Computed values

orthorhombic Co3Ir (Pmm2, #25); PBE; volume 11.9 Å^3/atom
zinc-blende Si0.5Ge0.5 (F-43m, #216); PBEsol; volume 21.5 Å^3/atom
cubic NiFe (Pm-3m, #221); PBEsol (remark: without LO-TO splitting); highest Γ-point phonon frequency 214 cm^-1
In3Ga2P2As3 (R3m), +1% biaxial strain in the (0001) plane; r2SCAN+rVV10; strain energy 2.152 meV per atom; average of the two in-plane principal stresses (tension taken as positive) 1.371 GPa
trigonal CdZn5S6 (P3m1, #156), under 0.5 GPa; r2SCAN; theoretical direct gap Eg,dir 2.152 eV
FeSi-type RuSi (P213, #198); rSCAN; theoretical band gap 0.29 eV [measured: band gap 0.26 eV (electrical transport)]
tetragonal Al2PN (P-4m2, #115); PBE (remark: without LO-TO splitting); highest Γ-point phonon frequency 508 cm^-1
trigonal TiMoS3Se (P3m1, #156), in the WMoS3Se lattice; PBE; DOS near EF (about ±0.2 eV) 0.274 states/eV per atom
tetragonal ordered PbZr0.5Ti0.5O3 (P4mm, #99), biaxial ε∥ = -3%, (001) plane; revPBE; theoretical direct gap Eg,dir 2.854 eV
CsKH6SnO6 (R3), +2% biaxial strain in the (0001) plane; MACE-MPA-0 (machine-learned potential); volume 12.7 Å^3/atom
orthorhombic KPbIClBr (Pmmm, #47); PBEsol; crystallographic density Dx 3.938 g cm⁻³; ⟨dNN⟩ 3.140 Å; a-axis lattice constant 5.567 Å; b lattice parameter 5.868 Å; c lattice constant 6.306 Å; average nearest-neighbor distance at the 12-coordinate K site 4.186 Å
monoclinic ordered Hf0.5Zr0.5O2 (Pc, #7), biaxial ε∥ = +1%, (010) plane; PET-OMat-S (machine-learned potential); strain energy 3.054 meV per atom; average of the two in-plane principal stresses (tension taken as positive) 4.290 GPa
orthorhombic AgCuS (Cmcm, #63), under 10 GPa; PBEsol; volume 14.1 Å^3/atom [measured: AgCuS (Cmcm) at ambient pressure: volume 18.00 Å³/atom (diffraction)]
orthorhombic NaPdNi2Sb2 (Cmmm, #65); PBE; magnetization M 0.00 μ_B/atom
In2PCl (P-6m2); r2SCAN; theoretical direct gap Eg,dir 0.948 eV
trigonal AlBN2 (P3m1, #156), ε_biax = -2.4% in the (0001) plane, all other strains zero; SevenNet-l3i5 (machine-learned potential); strain energy 17.95 meV per atom; average of the two in-plane principal stresses (tension taken as positive) -15.23 GPa